With vdW-DF2, we obtain for CuV₂S₄ in Fd3̄m, No. 227 a Cu spin moment of 0.09 μB and a V spin moment of 1.44 μB.

Calculations on LaOs₂ in P6₃/mmc, No. 194 with r2SCAN yield a volume per atom of 19 A^3/atom. As measured, LaOs2 (Fd-3m) has a volume of 19.29 Å³/atom (diffraction).

Calculations on Cs₂ZnGe₃S₈ in P2₁/c, No. 14 with r2SCAN (remark: it relaxed far from the starting structure) yield a volume per atom of 29 A^3/atom. Experimentally, it has a volume of 27.55 Å³/atom (293 K, diffraction).

Calculations on CoP3 in Im-3 with HSE06+D3 yield a lattice parameter a of 7.566 angstrom. Measurements on it find a = 7.707 Å (skutterudite, 298 K).

Calculations on Heusler Co₂TiSn in Fm3̄m, No. 225 with revPBE yield a formation energy from the elements of -0.3 eV atom⁻¹. When it is measured, the formation enthalpy is -154 kJ/mol (powder, 298 K, high-temperature direct synthesis calorimetry).

Calculations on marcasite-type OsSb₂ with HSE06, corrected for spin-orbit coupling yield a formation energy from the elements of -0.1 eV atom⁻¹. Measurements on OsSb2 (Pnnm) find a formation enthalpy of -22.2 kJ/mol (powder, high-temperature direct synthesis calorimetry).

Calculations on sulvanite-type Cu₃NbS₄ with HSE06 yield a calculated direct band gap of 3.16 eV.

Calculations on chalcopyrite ZnSnP2 in I-42d with B3LYP yield a NAC-corrected ω_max at Γ of 351 cm^-1.

Calculations on L12 Fe₃Pt with vdW-DF2 yield a lattice parameter a of 3.834 angstrom. When it is measured, a = 3.727 Å (Cu3Au type (L1_2)).

Calculations on A15 Nb₃Al in Pm3̄n, No. 223 with BLYP yield a formation energy from the elements of -0.2 eV atom⁻¹. As measured, it has a formation enthalpy of -77 kJ/mol (powder, 298 K, Knudsen effusion vapour pressure).

With revPBE+D3, we obtain for L12 Ni₃Si a formation energy from the elements of -0.6 eV atom⁻¹. When it is measured, the formation enthalpy is -149 kJ/mol (298 K).

With HSE06, we obtain for B2 MgAg a bulk modulus K of 64 GPa. Measurements on MgAg (Pm-3m) find a bulk modulus of 65.5 GPa (beta', single crystal, 300 K, from single-crystal elastic constants).